DFT results

PBE gives Hf2CuLaO6 (space group P4/mmm) a minimum optical phonon frequency ω_min at the Γ point (imaginary modes negative) of -137.0 cm^-1.
PBEsol predicts that TiZrHfN3 (space group P3m1) (uniaxially strained by +2.4% along [11-20]) has a lattice parameter a of 3.145 angstrom, a lattice parameter c of 7.579 angstrom, a ρ of 9.074 g cm⁻³, an average distance from each atom to its closest neighbor of 2.183 angstrom, a minimum distance from N to its nearest neighbors of 2.131 angstrom and a maximum first-shell bond length around nitrogen of 2.299 angstrom.
r2SCAN predicts that TiGeSi2O8 (space group P3m1) (using the ZrGeSi2O8 cell parameters) has a directionally averaged hole effective mass (harmonic mean) of 1.893 m0.
r2SCAN predicts that Ni4SiGe3 (space group Pm) (uniaxially strained by +1.5% along [100]) has an electronic DOS in a window of about ±0.2 eV centered on the Fermi energy of 0.262 states/eV per atom, an energy difference ΔE with respect to the unstrained lattice of 1.648 meV per atom and an applied uniaxial stress (σ > 0 for tension) of 2.668 GPa.
PBEsol predicts that orthorhombic InS (space group Pnnm) (started as Pnnm) has a lattice parameter a of 4.370 angstrom, a b of 10.66 angstrom, a lattice parameter c of 3.941 angstrom, a ρ of 5.316 g cm⁻³, an average distance from each atom to its closest neighbor of 2.514 angstrom and a smallest separation between any indium atom and another atom of 2.514 angstrom. In experiments on it, a = 4.451, b = 10.65, c = 3.946 Å (orthorhombic, single crystal, 275 K, single-crystal X-ray diffraction, on the paper's own axes) and the density is 5.18 g/cm³.
B3LYP predicts that Ge3Si (space group P-3m1) has a calculated VBM–CBM gap of 1.35 eV.
SevenNet-0 (machine-learned potential) gives Sc2YB2N5 (space group Immm) a minimum optical phonon frequency ω_min at the Γ point (imaginary modes negative) of -535.3 cm^-1.
CHGNet 0.3.0 (machine-learned potential) gives NbTiZrN3 (space group Imm2) (-2.4% (001) biaxial strain) an energy difference ΔE with respect to the unstrained lattice of 8.854 meV per atom and a direction-averaged in-plane stress σip (positive for tension) of -5.723 GPa.
SevenNet-l3i5 (machine-learned potential) predicts that SnGaMo3Zr3 (space group R3) has a minimum optical phonon frequency ω_min at the Γ point (imaginary modes negative) of 106.4 cm^-1.
r2SCAN gives Ca2GeO4 (space group Pbam) a calculated VBM–CBM gap of 3.39 eV.
PBEsol predicts that In2CaSiGe (space group I4mm) has an enthalpy of formation of -0.13 eV atom⁻¹.
LDA gives TiO2(B) (uniaxially strained by +3.6% along [010]) a volume per atom of 11.7 A^3/atom. When unstrained TiO2 (P42/mnm) is measured, the volume is 10.38 Å³/atom (diffraction).
PW91 gives HgZnS2 (space group P3m1) (+1.6% uniaxial strain along [0001]) (remark: without LO-TO splitting) a maximum zone-center phonon frequency (no LO-TO splitting) of 326 cm^-1.
GFN1-xTB (tight binding) gives SiGe (space group P3m1) (+0.75% (0001) biaxial strain) an energy difference ΔE with respect to the unstrained lattice of 1.216 meV per atom and a direction-averaged in-plane stress σip (positive for tension) of 1.128 GPa.
MACE-MPA-0+D3(BJ) (machine-learned potential) predicts that Mo3WSe3S3Te2 (space group Pm) (+1.5% (001) biaxial strain) has a volume per atom of 21.1 A^3/atom.
optB88-vdW gives PdRuGe2 (space group Pmc21) an enthalpy of formation of -0.32 eV atom⁻¹.
optB88-vdW gives Pb2TiS4Se2 (space group P-3m1) (remark: doubtful: it includes the strain energy of another functional's geometry) an enthalpy of formation of -0.49 eV atom⁻¹.
rSCAN predicts that c-BN (remark: doubtful: it includes the strain energy of another functional's geometry) has a total energy with respect to the P63/mmc structure of 67.11 meV per atom.
LDA gives Sr2SeSO2 (space group Cc) (remark: doubtful: it includes the strain energy of another functional's geometry) a relative energy E_rel (reference: R3m ordering) of -25.38 meV per atom.
PBE+U predicts that GaFeCsF6 (space group Imma) has a largest local spin magnetic moment μ_spin of 3.780 μ_B.
PET-OMat-S+D3(BJ) (machine-learned potential) predicts that Ga8TeSe7 (space group P3m1) (+1% uniaxial strain along [11-20]) has a volume per atom of 25.3 A^3/atom.
HSEsol gives Bi4AsTe4I (space group C2/m) (+3% biaxial strain in the (100) plane) (remark: doubtful: the step to a band edge, which was taken from another method's bands, may not hold here) a calculated VBM–CBM gap of 0.00 eV.
r2SCAN gives NbZr3O8 (space group Pmmm) a calculated VBM–CBM gap of 0.00 eV.
WC gives AlW2Ti2C3 (space group P3m1) (uniaxially strained by +2% along [0001]) an electronic DOS in a window of about ±0.4 eV centered on the Fermi energy of 0.297 states/eV per atom.
PBE gives RuCaO3 (space group Pm-3m) (using the CaSnO3 cell parameters) a magnetic moment per atom of 0.45 μB per atom.
r2SCAN gives perovskite MnCaO3 (space group Pnma) (collinear AFM, moments changing sign from one (110) plane to the next) a ρ of 4.612 g cm⁻³ and an average distance from each atom to its closest neighbor of 1.980 angstrom.
PBE gives RhCoLi2O4 (space group C2/m) (-1.5% (100) biaxial strain) an energy difference ΔE with respect to the unstrained lattice of 4.704 meV per atom and a direction-averaged in-plane stress σip (positive for tension) of -5.522 GPa.
PBEsol gives ZrHfC2 (space group R-3m) a volume per atom of 12.5 A^3/atom.
PBE+U predicts that Gd3GaSb3 (space group Cmce) has a volume per atom of 29.0 A^3/atom.
PET-OMAD-S (machine-learned potential) predicts that Bi2O3 (space group P-3m1) (remark: without LO-TO splitting) has a maximum zone-center phonon frequency (no LO-TO splitting) of 406 cm^-1.
PBE+D3 predicts that CsCl-type AuCs (uniaxially strained by +2% along [110]) has a calculated VBM–CBM gap of 1.10 eV. As measured, unstrained AuCs (CsCl type, Pm-3m) has an optical gap of 2.6 eV (298 K).
LDA gives Ti4S5Se3 (space group P3m1) (P3m1 ordering, 30% unlike pairs) an electronic DOS in a window of about ±0.4 eV centered on the Fermi energy of 0.442 states/eV per atom.